At the PET-OMAD-S (machine-learned potential) level, TlBiSe2 (R-3m) shows a shear modulus (Hill average) of 18.98 GPa, a Young's modulus (Hill average) of 49.06 GPa, an elastic constant C11 of 69.64 GPa, an elastic constant C12 of 23.24 GPa, an elastic constant C13 of 30.75 GPa and an elastic constant C33 of 48.76 GPa.

According to GGA-PBEsol, griceite (FLi) has a shear modulus (Hill average) of 53.70 GPa, a Young's modulus (Hill average) of 129.9 GPa, an elastic constant C11 of 132.5 GPa, an elastic constant C12 of 45.66 GPa, an elastic constant C44 of 61.92 GPa and a Poisson's ratio (Hill average) of 0.210. Experimentally, it has a shear modulus of 49.1 GPa (298 K, ultrasonic pulse superposition), a Young's modulus of 116 GPa (cubic, polycrystal, 293 K, isotropic average from single-crystal data), a C11 of 114 GPa (single crystal, 298 K, adiabatic), a C12 of 42.6 GPa (single crystal, 293 K, ultrasonic), a C44 of 63.6 GPa (single crystal) and a Poisson's ratio of 0.214.

At the GGA-PBEsol level, ordered Ga₀.₅Al₀.₅N (R3̄m) (+1.6% uniaxial deformation along [0001]) shows a shear modulus (Hill average) of 170.9 GPa, a Young's modulus (Hill average) of 412.9 GPa, an elastic constant C11 of 537.1 GPa, an elastic constant C12 of 119.6 GPa and an elastic constant C13 of 58.55 GPa.

At the PET-OMAD-S (machine-learned potential) level, BN (F-43m) (at 5 GPa) shows a shear modulus (Hill average) of 343.2 GPa, a Young's modulus (Hill average) of 793.2 GPa, an elastic constant C11 of 730.0 GPa, an elastic constant C12 of 210.5 GPa, an elastic constant C44 of 413.7 GPa and a Poisson's ratio (Hill average) of 0.155. When BN (F-43m) is measured, the Poisson's ratio is 0.12 (single crystal, dense-aggregate value from single-crystal elastic constants). When BN (F-43m) at ambient pressure is measured, the C11 is 820 GPa and the C44 is 480 GPa. When BN (cubic (c-BN), F-43m) at ambient pressure is measured, the C12 is 190 GPa. When BN (cubic, F-43m) at ambient pressure is measured, the Young's modulus is 900 GPa (polycrystal, sintered). When BN (zincblende, F-43m) at ambient pressure is measured, the shear modulus is 399 GPa (single crystal, Brillouin scattering).

At the PET-OMAD-S (machine-learned potential) level, HgO₂Sr (R3̄m) shows a shear modulus (Hill average) of 15.69 GPa, a Young's modulus (Hill average) of 43.31 GPa, an elastic constant C11 of 74.75 GPa, an elastic constant C12 of 33.26 GPa, an elastic constant C13 of 49.35 GPa and an elastic constant C33 of 187.8 GPa.

According to SevenNet-0 (machine-learned potential), MoNSiW (Pmm2) has a shear modulus (Hill average) of 51.64 GPa, a Young's modulus (Hill average) of 145.4 GPa, a Poisson's ratio (Hill average) of 0.408, a longitudinal speed of sound in a polycrystal of 5.729 km/s, a transverse speed of sound in a polycrystal of 2.259 km/s and an elastic Debye temperature of 322.5 K.

According to GGA-PBEsol, AlBP₂ (R3m) (-0.8% uniaxial deformation along [0001]) has a shear modulus (Hill average) of 71.89 GPa, a Young's modulus (Hill average) of 177.3 GPa, an elastic constant C11 of 198.1 GPa, an elastic constant C12 of 49.43 GPa and an elastic constant C13 of 56.91 GPa.

At the MACE-MPA-0 (machine-learned potential) level, GaRu₂Ta₃ (P4/mmm) shows a shear modulus (Hill average) of 71.74 GPa, a Young's modulus (Hill average) of 192.3 GPa, an elastic constant C11 of 328.3 GPa, an elastic constant C12 of 139.6 GPa, an elastic constant C13 of 149.4 GPa and an elastic constant C33 of 276.4 GPa.

According to PET-OMAD-S (machine-learned potential), rock salt BrNa (Fm3̄m) has a shear modulus (Hill average) of 12.31 GPa, a Young's modulus (Hill average) of 30.83 GPa, an elastic constant C11 of 44.70 GPa, an elastic constant C12 of 8.74 GPa, an elastic constant C44 of 9.52 GPa and a highest zone-centre vibration of the computed cell of 149.9 cm⁻¹. In the lab, BrNa (Fm-3m) shows a shear modulus of 11.58 GPa (NaCl structure, polycrystal, 298 K, Voigt-Reuss-Hill average of single-crystal constants, from single-crystal elastic constants), a Young's modulus of 29.26 GPa (NaCl structure, polycrystal, 298 K, Voigt-Reuss-Hill average of single-crystal constants, from single-crystal elastic constants), a C11 of 41.53 GPa (single crystal, 240 K), a C12 of 9.7 GPa (rock-salt, single crystal, 293 K) and a C44 of 10.15 GPa (NaCl type, single crystal, 298 K, adiabatic).

According to GGA-PBEsol, Ba₃PbSe₄ (Pm3̄m) has a shear modulus (Hill average) of 22.31 GPa, a Young's modulus (Hill average) of 56.95 GPa, a highest zone-centre vibration of the computed cell of 133.6 cm⁻¹, a Poisson's ratio (Hill average) of 0.276, a longitudinal speed of sound in a polycrystal of 3.532 km/s and a transverse speed of sound in a polycrystal of 1.964 km/s.

At the PET-OMAD-S (machine-learned potential) level, delafossite CuInO₂ (R3̄m) shows a shear modulus (Hill average) of 32.90 GPa, a Young's modulus (Hill average) of 91.14 GPa, an elastic constant C11 of 176.1 GPa, an elastic constant C12 of 80.08 GPa, an elastic constant C13 of 101.5 GPa and an elastic constant C33 of 332.3 GPa.

According to PET-OMAD-S (machine-learned potential), L12 AlTi₃ has a shear modulus (Hill average) of 44.87 GPa, a Young's modulus (Hill average) of 117.6 GPa, a highest zone-centre vibration of the computed cell of 300.6 cm⁻¹, an energy of mixing from Al and Ti in the Fm-3m structure of -303.1 meV/atom, a Poisson's ratio (Hill average) of 0.311 and a longitudinal speed of sound in a polycrystal of 6.097 km/s. Experiment gives AlTi3 (P63/mmc) a shear modulus of 59 GPa and a Poisson's ratio of 0.31 (polycrystal, 298 K). Experiment gives AlTi3 (α2, P63/mmc) a Young's modulus of 145 GPa.

According to GGA-PBEsol, ZnHgS2 (P-4m2) has a shear modulus (Hill average) of 23.34 GPa, a Young's modulus (Hill average) of 62.93 GPa, a highest zone-centre vibration of the computed cell of 299.0 cm⁻¹, an energy of mixing from ZnS and HgS in the F-43m structure of 18.27 meV/atom, a Poisson's ratio (Hill average) of 0.348 and a longitudinal speed of sound in a polycrystal of 4.024 km/s.

According to PET-OMAD-S (machine-learned potential), α-Ti (P6₃/mmc) has a shear modulus (Hill average) of 47.73 GPa, a Young's modulus (Hill average) of 124.9 GPa, an elastic constant C11 of 174.6 GPa, an elastic constant C12 of 79.08 GPa, an elastic constant C13 of 68.98 GPa and an elastic constant C33 of 195.8 GPa. Experimentally, it has a shear modulus of 43.8 GPa (293 K, isotropic aggregate), a Young's modulus of 115.7 GPa (293 K), a C11 of 162.4 GPa (single crystal, 300 K), a C12 of 92 GPa (hcp alpha, single crystal, ultrasonic), a C13 of 68 GPa (hcp, single crystal, 73 K) and a C33 of 180.7 GPa (α, hexagonal close-packed, single crystal, 298 K, adiabatic).

At the GGA-PBEsol level, cubic SeZn (-0.8% biaxial strain parallel to (001)) shows a shear modulus (Hill average) of 28.69 GPa, a Young's modulus (Hill average) of 75.43 GPa, an energy relative to the unstrained cell of 0.925 meV/atom, a Poisson's ratio (Hill average) of 0.315 and a longitudinal speed of sound in a polycrystal of 4.428 km/s. When unstrained SeZn (F-43m) is measured, the shear modulus is 28.5 GPa (polycrystal), the Young's modulus is 69 GPa and the longitudinal speed of sound is 4.27 km/s (298 K). When unstrained SeZn (sphalerite, F-43m) is measured, the Poisson's ratio is 0.28 (CVD material).

At the PET-MAD-S 1.6 (machine-learned potential) level, CuNbPtRu (P4mm) shows a shear modulus (Hill average) of 45.52 GPa, a Young's modulus (Hill average) of 127.3 GPa, an elastic constant C11 of 263.6 GPa, an elastic constant C12 of 258.4 GPa, an elastic constant C13 of 127.6 GPa and an elastic constant C33 of 331.3 GPa.